{"compound": "Y3ZrRh4", "space_group": "No. 123", "method": "r²SCAN", "ΔEf [eV/atom]": -0.9}
{"compound": "ZrNbSi", "space_group": "No. 62", "system": "temperature: 1600", "method": "PET-MAD, by classical dynamics at 300 K", "αL(300 K) from MD with a universal MLIP [ppm/K]": 7.2}
{"compound": "B-type Lu2O3", "method": "r²SCAN", "self-trapped electron level depth [eV]": 2.08, "self-trapping energy EST for electrons [eV]": 0.15, "E_CBM − E_level for an electron self-trapped on lutetium [eV]": 2.08}
{"compound": "Li3Be2PbAs", "space_group": "No. 115", "system": "non-spin-polarized", "method": "r²SCAN", "ΔEf [eV/atom]": -0.2}
{"compound": "Sr5B4TeO14", "space_group": "P4/mnc", "lab value": "volume 12.52 Å³/atom (293 K, diffraction)", "method": "HSE06", "atomic volume [Å³ per atom]": 13}
{"compound": "BaAg2O2", "space_group": "No. 141", "method": "the study of doping limits (r2SCAN, against HSE06's band edges)", "n-type dopability limit below the conduction-band minimum (CBM) [eV]": 1.38}
{"compound": "β-ZnP2", "system": "Co interstitial defect", "method": "the study of a defect (r2SCAN, against HSE06's band edges)", "energy of formation of the defect with the Fermi energy at the gap centre, in the growth limit that favours it [eV]": 2.50, "ΔEf of the interstitial (EF at mid-gap, μ of the pure element) [eV]": 1.65}
{"compound": "LaRh2B2N", "space_group": "I4/mmm", "method": "r²SCAN", "rigidity modulus [GPa]": 87, "elastic modulus (E) [GPa]": 228}
{"compound": "Ca2Cu2HfS5", "space_group": "C2/m", "method": "HSE06", "computed band gap [eV]": 1.0}
{"compound": "GdGaAl", "space_group": "No. 187", "method": "r²SCAN", "maximum local moment m_max [Bohr magnetons]": 7.20, "μ_0M_s [T]": 0.00, "magnitude of the spin polarisation of the Fermi-level density of states [%]": 0.00, "E(lowest non-FM order) − E(FM) [meV per magnetic atom]": -13}
{"compound": "Mg8Hg8Cd15ZnSe32", "space_group": "No. 81", "method": "HSEsol", "ΔEf [eV/atom]": -0.8}
{"compound": "ErNiSn", "space_group": "No. 62", "system": "(101) surface plane, non-spin-polarized", "method": "r²SCAN", "surface energy γ [J m⁻²]": 1.2}
{"compound": "Sn2SiS6", "space_group": "No. 72", "method": "r2SCAN+rVV10", "theoretical density [g cm⁻³]": 3.15, "signed distance to the hull of all other phases (positive above) [meV/atom]": 100, "cohesive energy of the solid [eV/atom]": 3.85}
{"compound": "RbYTe2", "space_group": "No. 194", "system": "(20-21) surface plane", "method": "r2SCAN+rVV10", "surface energy γ [J m⁻²]": 0.5}
{"compound": "LaFe4Al8", "space_group": "No. 139", "method": "r²SCAN", "rigidity modulus [GPa]": 80, "elastic modulus (E) [GPa]": 192}
{"compound": "C5H9O2N", "space_group": "No. 14", "method": "r2SCAN+rVV10", "self-trapped hole level depth [eV]": 1.77, "stabilisation energy of the self-trapped hole relative to the delocalised hole [eV]": 0.731}